Computed values

DFT-HSE06 run on orthorhombic WO3 (Pbcm) finished: average volume per atom = 13.9 Å^3/atom [experiment: WO3 (P21/c): volume 13.22 Å³/atom (diffraction)]
r²SCAN+rVV10 run on orthorhombic B4P3N (Imm2), +2% biaxial strain in the (010) plane finished: lattice parameter a = 6.212 angstrom, unit-cell parameter b = 7.380 angstrom, length of lattice vector c = 5.339 angstrom, mass per unit volume = 2.037 g/cc, mean distance to the closest neighbouring atom = 1.667 angstrom, minimum first-shell distance around B = 1.491 angstrom